compound, symmetry, lab value, functional, volume per atom [A^3/atom]
Pd3Ga2S2, R-3m, -, DFT-r2SCAN, 17
LaPd2Pt, P4/mmm, -, DFT-r2SCAN, 19
La4C7, P21/c, -, DFT-r2SCAN, 18
TiCr2P3, Pm, -, DFT-r2SCAN, 15
BaPbCd2F8, I-4m2, -, DFT-r2SCAN, 16
Hf2Pd3Cu2, C2/m, -, DFT-r2SCAN, 15
Ho2Sb5, P2_1/m, volume = 27.37 Å³/atom (diffraction), r2SCAN+rVV10, 28
NaPtVO5, C2/c, -, DFT-r2SCAN, 12
WMoNiRu, Pmmm, -, DFT-r2SCAN, 14
La4Os6O19, I23, volume = 12.78 Å³/atom (diffraction), DFT-r2SCAN, 13
C7H7IN2O3, P-1, "volume = 11.29 Å³/atom (120 K, diffraction)", r2SCAN+rVV10, 11
CaAgRuF6, P4_2nm, -, DFT-r2SCAN, 15